DFT results

1. wurtzite zinc(II) sulfide [P63mc]: PET-OMat-S (machine-learned potential) cell volume per atom 20.2 Å3/atom; vs measured: volume = 19.81 Å³/atom (diffraction)